| Crystal | Symmetry | Case | Theory | V/N [Å³/atom] | experiment |
|---|---|---|---|---|---|
| cubic RuRhGaGe | F-43m, cubic | - | AM05 | 13.5 | - |
| MgHfIr2 | Fm-3m | - | rev-vdW-DF2 | 16.2 | - |
| chalcopyrite AgAlS<sub>2</sub> | I-42d, tetragonal | - | PBEsol+D3(BJ) | 20.4 | volume = 20.80 Å³/atom (diffraction) |
| rhombohedral Sc<sub>4</sub>InAl<sub>2</sub>N<sub>7</sub> | R3m, rhombohedral | - | GGA-PBEsol | 10.5 | - |
| trigonal ScInGaN<sub>3</sub> | P3m1, trigonal | -0.75% uniaxial deformation along [0001] | r2SCAN meta-GGA | 11.1 | - |
| tetragonal Cs<sub>2</sub>PoI<sub>6</sub> | I4/m, tetragonal | ε<sub>biax</sub> = +1.5% in the (001) plane | r2SCAN meta-GGA | 48.6 | unstrained Cs2PoI6 (Fm-3m): volume = 45.52 Å³/atom (diffraction) |
| orthorhombic BaMn<sub>2</sub>Pb<sub>2</sub> | Fmmm, orthorhombic | - | HSE06 hybrid DFT | 29.5 | - |
| cubic HfRu<sub>2</sub>Ge | Fm-3m, cubic | - | GGA-PBEsol | 14.8 | - |
| tetragonal Ba<sub>2</sub>HfS<sub>2</sub>Se<sub>2</sub> | I4/mmm, tetragonal | ε<sub>biax</sub> = +1.2% in the (001) plane | SG4 | 28.2 | - |
| monoclinic LuScO<sub>3</sub> | P2<sub>1</sub>/m, monoclinic | - | r2SCAN meta-GGA | 12.0 | - |
| PtAl3 | Pm-3m | - | DFT-LDA | 14.6 | - |
| tetragonal HfTiAuCu | P4mm, tetragonal | - | r2SCAN meta-GGA | 16.7 | - |
| tetragonal NbRuNiAl | I-4m2, tetragonal | - | HSE06 hybrid DFT | 13.9 | - |
| orthorhombic perovskite YInO<sub>3</sub> | - | ε<sub>biax</sub> = -0.8% in the (010) plane | PET-OMat-S+D3(BJ) (machine-learned potential) | 13.0 | unstrained YInO3 (P63cm): volume = 13.86 Å³/atom (diffraction) |
| trigonal BaSc<sub>3</sub>Al<sub>8</sub> | P3m1, trigonal | - | r2SCAN meta-GGA | 19.8 | - |
| orthorhombic TiW<sub>3</sub>CN<sub>3</sub> | Pmm2, orthorhombic | - | PET-OMat-S (machine-learned potential) | 10.2 | - |
| tetragonal Hf<sub>3</sub>Rh<sub>2</sub>Cu | P4/mmm, tetragonal | - | r2SCAN meta-GGA | 17.0 | - |
| cubic Cu<sub>3</sub>Ga | Pm-3m, cubic | - | optB88-vdW | 12.7 | - |
| triclinic Sn<sub>5</sub>PbC<sub>4</sub>Ge<sub>2</sub> | P1, triclinic | - | PET-MAD-S 1.6 (machine-learned potential) | 20.0 | - |
| Be2Hg2STe3 | Pmm2 | -1% biaxial strain in the (001) plane | HSE06 hybrid DFT | 25.7 | - |
| orthorhombic GaInPSb | I2<sub>1</sub>2<sub>1</sub>2<sub>1</sub>, orthorhombic | - | MACE-MPA-0 (machine-learned potential) | 28.0 | - |
| tetragonal SrMgTiPt<sub>2</sub> | I-4m2, tetragonal | - | vdW-DF2 | 23.0 | - |
| Nb8V | I4/mmm | - | SCAN+rVV10 | 17.3 | - |
| orthorhombic PbGeSi<sub>2</sub>O<sub>8</sub> | Immm, orthorhombic | - | r2SCAN meta-GGA | 9.7 | - |
| tetragonal LuScTe | P4/nmm, tetragonal | - | GGA-PBEsol | 23.1 | - |
| trigonal PbAl<sub>2</sub>ZrO<sub>6</sub> | P-3m1, trigonal | - | r2SCAN meta-GGA | 12.2 | - |
| tetragonal NiRh<sub>2</sub>Ga<sub>3</sub> | P4/mmm, tetragonal | - | GGA-PBEsol | 12.9 | - |
| orthorhombic CaLaPd<sub>6</sub>Au<sub>4</sub> | Immm, orthorhombic | - | GGA-PBEsol | 18.7 | - |
| hexagonal HgWN<sub>2</sub> | P6<sub>3</sub>/mmc, hexagonal | - | GGA-PBEsol | 12.7 | - |
| trigonal Pt<sub>3</sub>SSe<sub>5</sub> | P3m1, trigonal | - | r2SCAN+rVV10 | 20.9 | - |
| tetragonal CaCoRuGe<sub>2</sub> | I-4m2, tetragonal | - | r2SCAN+rVV10 | 16.9 | - |
| rhombohedral Sn<sub>2</sub>O<sub>3</sub> | R-3, rhombohedral | - | r2SCAN+rVV10 | 16.8 | - |